Calculated properties

Compound, Space group, System, experiment, Functional, Atomic volume [Å³/atom]
Cs₄CdNi₃F₁₂, "R3̄m, rhombohedral", -, volume 16.70 Å³/atom (diffraction), PBE+U, 17.4
MgCoO₂, "Cm, monoclinic", +0.5% (100) biaxial strain, -, rigid-ion Morse (force field), 12.1
Cd2PI, R3m, -, -, PBE+D3(BJ), 31.1
Zn₂SSe, "P3m1, trigonal", -1.5% (0001) biaxial strain, -, revPBE+D3, 20.3
zinc-blende indium phosphide, "F4̄3m, cubic", -, volume 25.27 Å³/atom (diffraction), DFT (PBEsol), 25.3
NiAs-type manganese selenide, -, +1% axial strain in the [11̄00] direction, unstrained MnSe (P63mc): volume 24.70 Å³/atom (diffraction), r2SCAN meta-GGA, 19.8
Re₂S₃Te, "P3m1, trigonal", -, -, PBE+D3(BJ), 18.5
Sc₄AlN₅, "C2/m, monoclinic", -1% (010) biaxial strain, -, DFT (PBE), 10.8
MgSn₂O₃, "P3m1, trigonal", -, -, LDA+U, 15.4
LiOsCa₂O₆, "Fm3̄m, cubic", P = 3 GPa, -, DFT (PBE), 11.2
SnGe3Te4, C2/m, -, -, r2SCAN meta-GGA, 28.0
Ga5P4As, Imm2, -, -, DFT (PBE), 21.4
beta-quartz silica, -, -, volume 13.23 Å³/atom (diffraction), DFT (PBE), 14.0
SrCaTi2O6, Fm-3m, -, -, PW91, 11.9
rhombohedral aluminum carbide, -, -, volume 11.42 Å³/atom (diffraction), PET-OMAD-S (machine-learned potential), 11.5
ZrO2, P42/nmc, at 7.5 GPa, ZrO2 (P42/nmc) at ambient pressure: volume 11.16 Å³/atom (diffraction), MACE-MPA-0 (machine-learned potential), 11.3